1. C54 TiSi2 [Fddd, no. 70]: optB88-vdW theoretical Eg 0.00 eV [measured: band gap = 0 eV (a metal, no gap)]
2. ordered GaP0.5As0.5 [Pmc2_1, no. 26]: r²SCAN directional harmonic mean hole mass ⟨1/mh*⟩⁻¹ 0.224 m_0
3. Li2IrCl6 [R-3, no. 148]: r2SCAN+rVV10 magnetic moment per atom 0.11 μ_B/atom
4. Au2SnBi [P-6m2, no. 187], lead on the bismuth site, substituted fraction x = 1/8: BEEF-vdW near-Fermi-level density of states (DOS, window half-width ≈ 0.4 eV) 0.404 states/eV per atom
5. SrPt2CuSi2 [P-3m1], As substituting for Si, 1 in 8: HSE substitution energy E_sub 0.32 eV
6. BaZn2Bi2 [I4/mmm]: MS-B86bl (remark: doubtful: it includes the strain energy of another functional's geometry) ΔEf -0.41 eV atom⁻¹
7. ordered Ba0.75Ca0.25 [P4/mmm, no. 123], (1 1 0) slab, 6.8 Å thick film: optB88-vdW near-Fermi-level density of states (DOS, window half-width ≈ 0.2 eV) 1.495 states/eV per atom
8. Co5Ni2 [C2/m, no. 12], (0 0 1) slab, 16.2 Å thick film: PET-OMat-S (machine-learned potential) E_surf 2.58 J/m^2